{"compound": "hexagonal gallium phosphide", "system": "(11-20) face, film thickness 3.9 Å", "method": "HSE06@PBE", "calculated smallest direct gap [eV]": 2.801, "observed": "GaP (wurtzite, P63mc): band gap 2.13 eV (nanostructure, 4 K)"}
{"compound": "D022 titanium trialuminide", "space_group": "I4/mmm", "system": "(100) face, film thickness 3.8 Å", "method": "SevenNet-l3i5 (machine-learned potential)", "surface energy [J/m2]": 1.5}
{"compound": "ordered Mg0.5Zn0.5O", "space_group": "R-3m", "system": "neutral magnesium antisite on the zinc site, -1.5% equibiaxial strain in (0001) ∥ cubic {111}, supercell size: 28 atoms, pure elemental reservoirs", "method": "AM05", "defect formation energy [eV]": -2.9}
{"compound": "ordered AlP0.5Sb0.5", "space_group": "R3m", "system": "(11-20) face, film thickness 18.5 Å", "method": "HSE", "calculated band gap [eV]": 0.9}
{"compound": "MnFePtCo", "space_group": "P4mm", "system": "(110) face, film thickness 8.2 Å", "method": "r²SCAN", "work function [eV]": 4.8}
{"compound": "CaMnSn", "space_group": "P4/nmm", "system": "(100) face, film thickness 4.4 Å", "method": "GGA-PBEsol", "remark": "not the ground state", "mean distance to the nearest neighbour [Å]": 2.766, "distance between the film's outermost nuclei [Å]": 2.204, "shortest distance between two atoms [Å]": 2.666}
{"compound": "InGaAlAs3", "space_group": "P63mc", "system": "(10-10) face, film thickness 10.6 Å", "method": "DFT-LDA", "remark": "doubtful: it includes the strain energy of another functional's geometry", "surface energy [J/m2]": 0.6}
{"compound": "ordered Sb2S1.5Te1.5", "space_group": "C2/m", "system": "(010) face, film thickness 4.1 Å", "method": "GGA-PBEsol", "electron affinity [eV]": 3.3}
{"compound": "Li3AgPCl", "space_group": "R3m", "system": "(11-20) face, film thickness 7.1 Å", "method": "PET-OMat-S (machine-learned potential)", "surface energy [J/m2]": 0.2}
{"compound": "Cd3Zn2SeTe4", "space_group": "F222", "method": "GGA-PBE", "remark": "doubtful: it relaxed to a cell whose proportions differ from the given one's by over 8%", "volume [Å³/atom]": 32}
{"compound": "GaAl2As3", "space_group": "I-4m2", "method": "GGA-PBEsol", "lattice constant a [Å]": 4.024, "lattice constant c [Å]": 17.04, "density [g/cm³]": 4.195, "mean distance to the nearest neighbour [Å]": 2.460, "shortest distance between two atoms [Å]": 2.459}
{"compound": "bcc iron", "space_group": "Im-3m", "system": "(001) face, film thickness 18.5 Å", "method": "GGA-PBEsol", "density of states within about 0.2 eV of the Fermi level [states/eV per atom]": 1.083, "spin polarisation near the Fermi level [%]": 8.75, "largest spin moment on one atom [μB]": 2.884}
{"compound": "hexagonal close-packed zirconium", "method": "GGA-PBEsol", "density of states within about 0.4 eV of the Fermi level [states/eV per atom]": 1.097}
{"compound": "ordered HfSTe0.25Se0.75", "system": "two-dimensional (2D) nanosheet", "method": "GGA-PBE", "remark": "doubtful", "ionization energy [eV]": 5.5}
{"compound": "ordered GaAl0.5In0.5O3", "space_group": "R3", "method": "GGA-PBEsol", "volume [Å³/atom]": 10}
{"compound": "Sr3P4", "space_group": "Fdd2", "system": "(010) face, film thickness 12.9 Å", "method": "GGA-PBEsol", "surface energy [J/m2]": 0.6}
{"compound": "ordered LaTa0.5Nb0.5O4", "space_group": "P2", "method": "GGA-PBEsol", "static permittivity": 17}
{"compound": "NbZrN2", "space_group": "P-6m2", "system": "(11-20) surface, 9.1 Å film", "method": "GGA-PBE", "density of states within about 0.2 eV of the Fermi level [states/eV per atom]": 0.552}
{"compound": "SnSeS", "system": "(110) thin film, roughly 8 Å in thickness, a {100} face of the cubic parent, outermost sulfur substituted with tellurium", "method": "GGA-PBE", "electron affinity [eV]": 5.1}
{"compound": "In5PAs3Sb", "space_group": "R3m", "system": "(11-20) surface, 4.3 Å film", "method": "GGA-PBEsol", "mean distance to the nearest neighbour [Å]": 2.584, "distance between the film's outermost nuclei [Å]": 3.234, "shortest distance between two atoms [Å]": 2.485}
{"compound": "trigonal lithium niobate", "system": "(11-20) face, film thickness 5.1 Å", "method": "AM05", "electron affinity [eV]": 2.6, "observed": "LiNbO3 (R3c): electron affinity 1.5 eV"}
{"compound": "MgAu", "system": "(110) film, about 9 Å thick", "method": "GGA-PBE", "density of states within about 0.2 eV of the Fermi level [states/eV per atom]": 0.367}
{"compound": "ordered AlP0.6As0.4", "space_group": "Imm2", "system": "(010) face, film thickness 9.8 Å", "method": "GGA-PBEsol", "mean distance to the nearest neighbour [Å]": 2.372, "distance between the film's outermost nuclei [Å]": 8.275, "shortest distance between two atoms [Å]": 2.334}
{"compound": "AgCuAl2O4", "space_group": "P-6m2", "system": "neutral native oxygen interstitial, pure-element reservoirs, 32-atom supercell", "method": "GGA-PBE", "defect formation energy [eV]": 0.7}